formula & symmetry & system & observed & functional & remark & result \\
\hline
yttrium tetraboride & P4/mbm, tetragonal & - & - & r²SCAN & - & elongation of the equilibrium crystal shape 1; Wulff shape flatness 1.084; average surface energy γ_avg of the Wulff particle 2.09 J/m²; 5 nm particle formation energy -0.490 eV/atom; particle sphericity from the Wulff construction 0.93 \\
scheelite-type silver pertechnetate(213) slab & - & - & - & the study of adsorption in HSE06+D4 (starting from r2SCAN's structures) & - & CO adsorption energy (HSE06+D4) -0.49 eV \\
monoclinic ScOF & P21/c & - & - & r2SCAN+rVV10 & - & crystal density 3.90 g/cm³; signed distance to the hull of all other phases (positive above) -23 meV atom⁻¹; cohesion energy 6.78 eV/atom \\
Ga₃Ti₉N₆H & P-31m, trigonal & treated as non-magnetic & - & r²SCAN & - & average volume per atom 11.2 A^3/atom \\
RbPt₅Ge₂ & P4/mmm, tetragonal & - & - & r²SCAN & the magnetic order is undecided & largest local moment 0.23 Bohr magnetons; saturation magnetisation μ_0M_s 0.04 T; absolute DOS spin polarization at EF 12 %; energetic preference for ferromagnetism over the lowest-lying alternative ordering 0.0 meV per magnetic atom \\
Cu3VSe2S2 & Cmm2 & Ni on Cu's site & - & the study of a defect (r2SCAN, against HSE06's band edges) & - & energy of formation of the defect with the Fermi energy at the gap centre, in the growth limit that favours it 0.20 eV \\
WRu₃(10-10) slab & P6₃/mmc, hexagonal & - & - & r²SCAN & - & surface energy γ 2.73 J/m² \\
monoclinic silver antimony sulfide & C2/c, monoclinic & - & - & r2SCAN+rVV10 & - & splitting between the lowest and next conduction bands at the conduction band minimum 0.22 eV; smallest separation ΔE_min to the next band for near-edge hole states 0.10 eV; mh* along the lightest direction 0.92 mₑ; hole effective mass in the heaviest direction 1.72 mₑ; energy separation between the VBM and the opposite-spin valence band edge 0.00 eV; energy separation to the next band at the valence band maximum 0.30 eV \\
stannite Ag₂CdGeSe₄ & - & - & - & r2SCAN+rVV10 & - & crystal density 5.72 g/cm³; signed distance to the hull of all other phases (positive above) 21 meV atom⁻¹; cohesion energy 3.15 eV/atom \\
V₈C₇ & P4₃32, cubic & - & density = 5480 kg/m³ (cubic) & r²SCAN & - & crystal density 5.71 g/cm³; signed distance to the hull of all other phases (positive above) 3 meV atom⁻¹; cohesion energy 6.69 eV/atom; N(EF) 0.51 per eV per atom \\
KSi₃As₃ & Pbam, orthorhombic & - & - & the study of doping limits (r2SCAN, against HSE06's band edges) & - & n-type doping limit below the conduction band minimum 0.06 eV; Fermi-level limit for hole doping, measured upward from the top of the valence band -0.16 eV; max(n-type doping limit below CBM, p-type doping limit above VBM) 0.06 eV \\
Li3CaMnN3 & R-3 & - & band gap = 1.19 eV (powder, diffuse reflectance) & HSE & - & computed minimum vertical gap between the valence and conduction bands 2.77 eV \\
Na₂In₂SiS₆(111) slab & Cc, monoclinic & - & - & r²SCAN & - & surface energy γ 0.41 J/m² \\
Cu₂CoB₂O₆ & P2₁/c, monoclinic & - & - & r2SCAN+U & - & E_f -1.74 eV/atom \\
In4SnSe8 & R3m & - & - & the study of doping limits (r2SCAN+rVV10, against HSE06's band edges) & - & n-type doping limit below the conduction band minimum -0.77 eV; Fermi-level limit for hole doping, measured upward from the top of the valence band 0.68 eV; minimum of the electron and hole doping limits -0.77 eV \\
Ca₄HgSe₅ & R3m, rhombohedral & - & - & r2SCAN+rVV10 & - & shear modulus of elasticity 5 GPa; E 15 GPa \\